{"compound": "Cs₂NaAsBr₂Cl₄", "space_group": "I4/mmm", "method": "PET-MAD-S 1.6 (machine-learned potential)", "E_f [eV per atom]": -1.65}
{"compound": "B₃PAsSb", "space_group": "P3m1", "method": "r²SCAN", "volume per atom [Å³/atom]": 14.5}
{"compound": "GaAl₂As₃", "space_group": "C222", "method": "r²SCAN", "remark": "doubtful", "m_e* [m₀]": 0.18}
{"compound": "Pd₂In₃", "space_group": "P3̄m1", "method": "rVV10", "volume per atom [Å³/atom]": 21.3}
{"compound": "TlK4CuO2S", "space_group": "P4/mmm", "method": "DFT-LDA", "remark": "without LO-TO splitting", "highest Γ-point phonon frequency [cm^-1]": 633}
{"compound": "SrAl₂S₄", "space_group": "I422", "system": "biaxially strained by -1.6% in the (110) plane", "method": "DSH", "computed E_g (direct) [eV]": 5.830}
{"compound": "ScSi₂", "space_group": "Cmcm", "method": "rev-vdW-DF2", "volume per atom [Å³/atom]": 16.8, "expt.": "ScSi2 (P6/mmm): volume 15.02 Å³/atom (diffraction)"}
{"compound": "MgHgSiGeAs₄", "space_group": "I4̄", "method": "r²SCAN", "m_e* [m₀]": 0.06}
{"compound": "SnTaNbS₅O", "space_group": "Cm", "method": "SevenNet-0 (machine-learned potential)", "highest Γ-point phonon frequency of the simulation cell [cm^-1]": 438.5}
{"compound": "ScRuCo₂C", "space_group": "P4/mmm", "system": "(001)-plane biaxial strain: +2%, cell clamped out of plane", "method": "GGA-PBEsol", "density of states N(E) averaged over approximately E_F ± 0.2 eV [states/eV per atom]": 0.418, "spin polarization P close to the Fermi level [%]": -46.61, "maximum site-projected spin moment [μB]": 0.551, "strain energy [meV/atom]": 15.24, "⟨σ_∥⟩ (tension positive) [GPa]": 10.07}
{"compound": "LaHfBiO₆", "space_group": "P312", "method": "HSE", "E_f [eV per atom]": -2.49}
{"compound": "BaCd₂Sb₂", "space_group": "Fmmm", "method": "GGA-PBEsol", "computed band-gap energy [eV]": 0.00}
{"compound": "TaTiMo2Si4", "space_group": "Pm", "method": "r²SCAN", "E_f [eV per atom]": -0.44}
{"compound": "Zn₄Al", "space_group": "Cmmm", "method": "GGA-PBEsol", "density of states N(E) averaged over approximately E_F ± 0.2 eV [states/eV per atom]": 0.268, "free-carrier plasma energy averaged over all directions [eV]": 7.218, "direction-averaged ρλ [10⁻¹⁶ Ω m²]": 10.90}
{"compound": "Li2InGaS4", "space_group": "I-4", "method": "GGA-PBEsol", "remark": "without LO-TO splitting", "highest Γ-point phonon frequency [cm^-1]": 391}
{"compound": "BiGaO₂S", "space_group": "P4mm", "method": "SevenNet-l3i5+D3(BJ) (machine-learned potential)", "second-order elastic constant C44 [GPa]": 25.31, "Poisson's ratio (Voigt–Reuss–Hill average)": 0.324, "polycrystalline P-wave velocity [km s⁻¹]": 4.458, "polycrystalline shear wave velocity [km s⁻¹]": 2.277, "Debye characteristic temperature from elastic data [K]": 301.4}
{"compound": "Ba₂RuInO₆", "space_group": "Fm3̄m", "system": "biaxially strained by +1.5% in the (111) plane", "method": "DFT-LDA", "remark": "not the ground state", "maximum site-projected spin moment [μB]": 1.836}
{"compound": "Pb₃SnSe₃S", "space_group": "Cm", "method": "PET-OMat-S (machine-learned potential)", "volume per atom [Å³/atom]": 28.8}
{"compound": "RuAuZn₂", "space_group": "Fm3̄m", "method": "WC", "density of states N(E) averaged over approximately E_F ± 0.2 eV [states/eV per atom]": 0.388, "mean Fermi velocity ⟨v_F⟩ [10⁵ m/s]": 5.401}
{"compound": "Zr₃AlC", "space_group": "Pm3̄m", "method": "PET-OMat-S (machine-learned potential)", "remark": "without LO-TO splitting", "highest Γ-point phonon frequency [cm^-1]": 594}
{"compound": "WCo₃Al₂", "space_group": "P4/mmm", "system": "biaxially strained by -1.5% in the (001) plane", "method": "HSE", "lowest optical phonon frequency at Γ (imaginary shown as negative) [cm^-1]": 124.7}
{"compound": "KMgCuS₂", "space_group": "P2/c", "system": "at 3 GPa", "method": "HISS", "computed band-gap energy [eV]": 3.79}
{"compound": "Sr2PdPtGe6", "space_group": "Amm2", "method": "GGA-PBEsol", "E_f [eV per atom]": -0.64}
{"compound": "Mg₂Cd₃Se₂Te₃", "space_group": "Imm2", "system": "at 2 GPa", "method": "r²SCAN", "static k value": 8.6}
{"compound": "K₂Cd₂OSe₂", "space_group": "C2/m", "system": "biaxially strained by -3% in the (010) plane", "method": "GW (G₀W₀@r2SCAN)", "computed band-gap energy [eV]": 2.63}
{"compound": "In₃GaTe₂SeS", "space_group": "Cm", "method": "HSE06+D3(BJ)", "volume per atom [Å³/atom]": 29.6}
{"compound": "Sc₄PTe₄", "space_group": "C2/m", "method": "HSE", "density of states N(E) averaged over approximately E_F ± 0.2 eV [states/eV per atom]": 0.279}
{"compound": "SnGe3Se2Te2", "space_group": "Cm", "method": "HSE", "remark": "doubtful", "m_e* [m₀]": 0.21}
{"compound": "4H-SiC", "space_group": "P6₃mc", "system": "biaxially strained by -1.2% in the (0001) plane", "method": "PET-OMat-S (machine-learned potential)", "volume per atom [Å³/atom]": 10.3, "expt.": "unstrained SiC (R3m): volume 10.35 Å³/atom (diffraction)"}
{"compound": "Al₅P₂As₂Sb", "space_group": "R3m", "method": "HSEsol", "computed band-gap energy [eV]": 0.75}
{"compound": "Ti5VNiPd", "space_group": "Pmm2", "system": "+4.5% biaxial strain in the (100) plane", "method": "HSE", "computed band-gap energy [eV]": 0.00}
{"compound": "ScAsO₄", "space_group": "Cmmm", "method": "GW (G₀W₀@r2SCAN)", "computed band-gap energy [eV]": 3.04}